DFT results

ordered In<sub>0.25</sub>Ga<sub>0.25</sub>Al<sub>0.5</sub>Sb (P3m1) / PBEsol (remark: without LO-TO splitting) / highest zone-center phonon 316 cm-1
sodium tetrathiophosphate (Na<sub>3</sub>PS<sub>4</sub>) (Pmn2<sub>1</sub>), on the lattice of Ag3PS4 / MACE-MPA-0 (machine-learned potential) (remark: without LO-TO splitting) / highest zone-center phonon 559 cm-1 [measured: unstrained Na3PS4 (P-421c): highest zone-centre phonon 570 cm⁻¹ (powder, 100 K, Raman)]
O<sub>2</sub>SbSc<sub>6</sub>Ta (Fm-3m) / r²SCAN (remark: without LO-TO splitting) / highest zone-center phonon 429 cm-1
CoNiCuSn2 (P3m1), -1% biaxial strain in the (11-20) plane / CHGNet 0.3.0 (machine-learned potential) (remark: without LO-TO splitting) / highest zone-center phonon 227 cm-1
Cd<sub>2</sub>MnSe<sub>3</sub> (P6<sub>3</sub>mc) / r²SCAN (remark: not the ground state; without LO-TO splitting) / highest zone-center phonon 234 cm-1
MgCdSi2As4 (I-4), -1.2% uniaxial strain along [110] / PBEsol (remark: without LO-TO splitting) / highest zone-center phonon 387 cm-1
NbSiTi (I4/mmm), on the lattice of HfTiSi / PBEsol (remark: without LO-TO splitting) / highest zone-center phonon 357 cm-1
Mn<sub>4</sub>RhTa (F-43m) / PET-OMat-S (machine-learned potential) (remark: without LO-TO splitting) / highest zone-center phonon 288 cm-1
BiInO<sub>4</sub> (Cmcm) / r²SCAN (remark: without LO-TO splitting) / highest zone-center phonon 674 cm-1
magnesium titanium trioxide (MgTiO<sub>3</sub>) (Cmcm), on the lattice of MgSiO3 / r²SCAN (remark: without LO-TO splitting) / highest zone-center phonon 902 cm-1 [measured: unstrained MgTiO3 (R-3): highest zone-centre phonon 714 cm⁻¹ (powder, 293 K, Raman spectroscopy)]
ordered K<sub>0.5</sub>Li<sub>0.5</sub>CuBr<sub>2</sub> (I222), -1% uniaxial strain along [010] / PBEsol+D3 (remark: without LO-TO splitting) / highest zone-center phonon 358 cm-1
CdLiP (P6<sub>3</sub>mc) / PET-OMAD-S (machine-learned potential) (remark: without LO-TO splitting) / highest zone-center phonon 324 cm-1
Gd2BiO2 (I4/mmm) / r²SCAN (remark: without LO-TO splitting) / highest zone-center phonon 508 cm-1
AlAsHgSeTe₃ (P1) / r²SCAN (remark: without LO-TO splitting) / highest zone-center phonon 393 cm-1
AlB<sub>2</sub>FeO<sub>6</sub> (R-3) / HISS (remark: not the ground state; without LO-TO splitting) / highest zone-center phonon 1301 cm-1
LiO<sub>4</sub>RbW (I-4), -3.6% uniaxial strain along [001] / HSE06 (remark: without LO-TO splitting) / highest zone-center phonon 985 cm-1
NiSn (P63/mmc) / LDA (remark: without LO-TO splitting) / highest zone-center phonon 268 cm-1
SC16 gallium monoarsenide, +2.25% biaxial strain in the (111) plane / r²SCAN (remark: doubtful: differences from other cells or methods may come from unequal k-meshes, smearings or other settings; without LO-TO splitting) / highest zone-center phonon 252 cm-1 [measured: unstrained GaAs (F-43m): highest zone-centre phonon 269 cm⁻¹ (far-infrared ellipsometry)]
Bi3AsSe6 (R3m) / MACE-MPA-0+D3(BJ) (machine-learned potential) (remark: without LO-TO splitting) / highest zone-center phonon 217 cm-1
At<sub>2</sub>Cd (R-3m), at 2 GPa / PET-MAD-S 1.6+D3(BJ) (machine-learned potential) (remark: without LO-TO splitting) / highest zone-center phonon 133 cm-1
C<sub>4</sub>Hf<sub>2</sub>NbSi (P3m1) / PBEsol (remark: without LO-TO splitting) / highest zone-center phonon 727 cm-1
Ti2Ag2C (R-3m) / PBEsol (remark: without LO-TO splitting) / highest zone-center phonon 685 cm-1
Mg2HgBN3 (P63/mmc) / GAM (remark: without LO-TO splitting) / highest zone-center phonon 1740 cm-1
InScZr<sub>4</sub> (Cmmm) / HSEsol (remark: without LO-TO splitting) / highest zone-center phonon 221 cm-1